DFT results

## Cs3AuI2 (I4/mmm)
LDA results
lowest zone-centre optic mode frequency (negative when imaginary): 13.89 1/cm
direction-averaged optical dielectric constant: 3.373
static refractive index n(0) averaged over directions: 1.837
birefringence Δn (ne − no): 0.001

## Sc3AlGeO8 (Cm, #8)
r²SCAN results
εs: 13.7

## Rb2AgIrF6 (Fm-3m)
rev-vdW-DF2 results
atomic volume: 16.9 Å³/atom

## Zr2TaSe4Te2 (C2/m)
r²SCAN results
ΔEf: -1.15 eV atom⁻¹

## CrMn2Ga intermetallic (Fm-3m, #225), +2.4% biaxial strain in the (001) plane, other dimensions held
r²SCAN results
remark: doubtful: the run may have ended in a false, metastable or unconverged electronic or spin state
lowest zone-centre optic mode frequency (negative when imaginary): 160.8 1/cm

## NaSr2InI6 (R3)
PBEsol results
direction-averaged optical dielectric constant: 3.945
static refractive index n(0) averaged over directions: 1.986
birefringence Δn (ne − no): -0.019

## titanium platinum silicide (Ti3Pt2Si) (P4/mmm, #123), on the lattice of Ti3Pt2Ga
r2SCAN+SOC results
density of electronic states g(E) within roughly 0.2 eV on either side of the Fermi level: 0.899 states/eV per atom

## ZrPd2Au intermetallic (Fmmm, #69)
r²SCAN results
computed energy gap: 0.00 eV

## potassium thorium bromide (K2ThBr6) (P-31m, #162), +2% uniaxial strain along [11-20], other dimensions held
r2SCAN+D3(BJ) results
remark: without LO-TO splitting
maximum zone-center phonon frequency (no LO-TO splitting): 177 1/cm

## Ti2W intermetallic (I4/mmm, #139)
HSE06 results
computed energy gap: 0.00 eV

## Fe2CrCSn (P4/mmm, #123)
PBEsol results
elastic constant C13: 113.4 GPa
elastic constant C33: 485.3 GPa
elastic constant C44: 99.04 GPa
largest on-site spin moment: 1.065 μ_B
Poisson's ratio νH in the Hill approximation: 0.258
longitudinal sound velocity vl (polycrystalline): 6.379 km/s

## vanadium niobium boride (V4NbB4) (I4/m, #87), on the lattice of V4NbC4
r²SCAN results
average nearest-neighbor distance: 2.070 Å
mean bond length between the B site and its 6 nearest neighbours: 2.093 Å

## Li2AgSbS4 (I-42m, #121)
PBEsol results
effective mass of electrons: 0.26 m₀

## PtSeTe (C2/m, #12)
r2SCAN+D3(BJ) results
cell length a: 12.54 Å
b-axis lattice constant: 3.891 Å
lattice parameter c: 6.703 Å
density ρ: 9.591 g/cm³
average nearest-neighbor distance: 2.577 Å
lattice parameter β (conventional cell): 121.7 deg

## ordered Mg0.6Cd0.4O (I4/mmm, #139)
PET-OMAD-S (machine-learned potential) results
atomic volume: 11.1 Å³/atom

## Sb3Se2 (I4/mmm, #139)
rVV10 results
computed energy gap: 0.00 eV

## lanthanum zinc silicide (LaZnSi) (P-6m2, #187), +3% biaxial strain in the (0001) plane, other dimensions held
LDA results
remark: without LO-TO splitting
maximum zone-center phonon frequency (no LO-TO splitting): 288 1/cm

## NbZr2 (P6/mmm), on the lattice of HfZr2
PBEsol results
remark: without LO-TO splitting
maximum zone-center phonon frequency (no LO-TO splitting): 154 1/cm

## ruthenium boride (RuB) (P-6m2, #187), +2% biaxial strain in the (10-10) plane
optB88-vdW results
remark: without LO-TO splitting
maximum zone-center phonon frequency (no LO-TO splitting): 491 1/cm

## Ir3Al5 (P2/m), on the lattice of Ag3Al5
HSE12s+SOC results
density of electronic states g(E) within roughly 0.2 eV on either side of the Fermi level: 0.441 states/eV per atom

## Si5Sn (I-4m2)
PBEsol on HSE06 bands with spin–orbit coupling results
hole mobility perpendicular to the c axis at 300 K: 4329 cm²/Vs

## ordered HgSn0.5Ge0.5P2 (I-4, #82), on the lattice of Hg2SnSiP4
r²SCAN results
average nearest-neighbor distance: 2.400 Å
mean bond length between the Ge site and its 4 nearest neighbours: 2.324 Å

## CsK2TeH (P4/mmm, #123)
LDA results
computed energy gap: 1.99 eV

## Zr2WRh (P4/mmm)
HSE06 results
computed energy gap: 0.00 eV

## ordered In0.5Ga0.5P0.5As0.5 (P3m1, #156), +0.8% biaxial strain in the (10-10) plane
r2SCANh results
computed energy gap: 0.84 eV

## AgCuZnGeS4 (I-4)
r²SCAN results
ΔEf: -0.52 eV atom⁻¹

## gadolinium scandium oxide (GdScO3) (Pnma, #62), -2% uniaxial strain along [001]
PBEsol results
cell length a: 5.749 Å
b-axis lattice constant: 7.956 Å
lattice parameter c: 5.337 Å
density ρ: 6.808 g/cm³
average nearest-neighbor distance: 2.107 Å
shortest bond length from Gd to its first coordination sphere: 2.233 Å
expt.: GdScO3 (Pnma): a = 5.742, b = 7.926, c = 5.482 Å (diffraction, on the paper's own axes); unstrained GdScO3 (perovskite, Pnma): density 6.638 g/cm³ (from unit-cell volume)

## ordered Ta0.5Nb0.5PtPd4 (C2/m, #12)
r²SCAN results
ΔEf: -0.44 eV atom⁻¹

## neodymium nickel silicide (NdNiSi3) (I4mm, #107)
PBEsol+U results
magnetic moment per atom: 0.61 μB per atom

## MgDyAlPb2 (P3m1)
N12 results
ΔEf: -0.02 eV atom⁻¹

## HfCrPt4 intermetallic (Pmmm, #47)
r²SCAN results
remark: not the ground state; doubtful
ΔEf: -0.64 eV atom⁻¹

## ordered In0.2Sc0.2Al0.6N (R3m, #160)
AK13 results
computed minimum direct band gap: 2.303 eV